Simulation summary

formula	symmetry	case	experiment	method	remark	result
Fe2CoPt	I4/mmm	-	-	BEEF-vdW	-	net moment 1.9 μB/atom
CuPdAu2Ni2Sn4	P3m1	1:1 superlattice	-	PET-OMat-S (machine-learned potential)	-	energy of formation -0.2 eV/atom
Gd2NiZn3	Pmm2	-	-	PET-OMat-S (machine-learned potential)	-	energy of formation -0.4 eV/atom
CoRuNiAl	P4/mmm	2:2 superlattice	-	DFT (PBEsol)	-	energy of formation -0.2 eV/atom
ordered Al0.5Ga0.5Te	P4/mmm	1:1 superlattice	-	SevenNet-0 (machine-learned potential)	-	volume 27 Å³/atom
ordered Si0.5Sn0.25Ge0.25	P-4m2	1:1 superlattice	-	GFN1-xTB (tight binding)	-	volume 25 Å³/atom
ZrNb2N	P4/nmm	-	-	DFT (PBEsol)	-	energy of formation -0.9 eV/atom
CdHgAs2P2	C222	2:2 superlattice	-	DFT (PBEsol)	-	volume 23 Å³/atom
Cr2Co2SiGe	P-3m1	4 + 4 superlattice	-	DFT (PBEsol)	-	energy of formation -0.2 eV/atom
ordered InSe0.5S0.5	P2/m	1:1 superlattice	-	PBEsol+D3(BJ)	-	hole mass (harmonic mean over directions) 0.467 m_e
RbScSeS	Pm	1:1 superlattice	-	PET-OMAD-S (machine-learned potential)	-	energy of formation -1.7 eV/atom
Co2PtPdCuSi	P-4m2	2 + 2 superlattice	-	BEEF-vdW	-	net moment 0.4 μB/atom
Pt2Cu3Au3	P2/m	1:1 superlattice	-	WC	doubtful: it includes the strain energy of another functional's geometry	energy of formation -0.1 eV/atom
NbNiPd	Pmmm	1:1 superlattice	-	PBEsol+DMFT	-	theoretical band gap 0.0 eV
FrCsPtH2	I4mm	3:3 superlattice	-	DFT (PBEsol)	doubtful	hole mass (harmonic mean over directions) 1.143 m_e
LaLuV2O8	I-4m2	1:1 superlattice	-	HSE06+BSE	doubtful	binding energy of the lowest direct exciton 1.124 eV; energy of the lowest bright exciton 3.884 eV; refractive index at 589 nm with excitons 2.150
BiSeI	P63mc	-	BiSeI (Pnma): formation enthalpy -103 kJ/mol (at 298 K, by electromotive force measurements)	PET-OMat-S+D3(BJ) (machine-learned potential)	-	energy of formation -0.6 eV/atom
Cu2AlGaS4	I-4	1:1 superlattice	-	r2SCANh	-	onset of strong absorption (10 per μm) 3.351 eV; reflectance at 589 nm 20.46 %; refractive index at 589 nm 2.652; extinction coefficient at 589 nm 0.000; refractive index at 193 nm 2.700; extinction coefficient at 193 nm 1.005
CaMgSn2O6	Amm2	1 + 1 superlattice	-	DFT (PBEsol)	-	highest zone-centre vibration of the computed cell 666.7 cm⁻¹
NiPt2Zn	P4/mmm	-	-	DFT-LDA	-	density of states within about 0.4 eV of the Fermi level 0.989 states/eV per atom
L21 Fe2TiGe	-	-	-	DFT (PBEsol)	-	energy of formation -0.6 eV/atom
ordered Ba0.5Ca0.5Si2	P6/mmm	1:1 superlattice	-	vdW-DF	-	density of states within about 0.4 eV of the Fermi level 0.535 states/eV per atom
GeHfO3	R3m	-	-	HSE06 hybrid DFT	-	energy of formation -2.6 eV/atom
LaYCo2Bi4	P4mm	1:1 superlattice	-	DFT (PBEsol)	-	density 10.19 g/cm³; mean distance to the nearest neighbour 2.889 Å; lattice constant a 4.487 Å; lattice constant c 9.565 Å; mean distance from La to its 13 nearest neighbours 3.349 Å; mean distance from Y to its 13 nearest neighbours 3.249 Å
Ti4CrMoCo2	P4/mmm	1 + 1 superlattice	-	HSE06 hybrid DFT	doubtful: it includes the strain energy of another functional's geometry	energy of formation -0.2 eV/atom
Ti2AlO	P63/mmc	-	-	HSE06 hybrid DFT	-	volume 13 Å³/atom
Pd2AuSn	Fm-3m	-	-	vdW-DF3-opt2	-	energy of formation -0.4 eV/atom
Ca2GeSiN4	I-4	-	-	BLYP	-	theoretical band gap 4.0 eV
Co3Ru3Al5Ge	Cmmm	2 + 2 superlattice	-	DFT (PBEsol)	-	net moment 0.0 μB/atom
NbSeS	R-3m	2:2 superlattice	-	r2SCAN+D3(BJ)	-	density 5.388 g/cm³; mean distance to the nearest neighbour 2.535 Å; lattice constant a 3.416 Å; lattice constant c 37.31 Å; mean distance from S to its 3 nearest neighbours 2.482 Å; mean distance from Se to its 3 nearest neighbours 2.587 Å
Ir2Co3	I4/mmm	-	-	DFT (PBEsol)	-	volume 12 Å³/atom
LaAg2Pb2	I4/mmm	-	-	PBEsol+D3(BJ)	-	density of states within about 0.4 eV of the Fermi level 0.371 states/eV per atom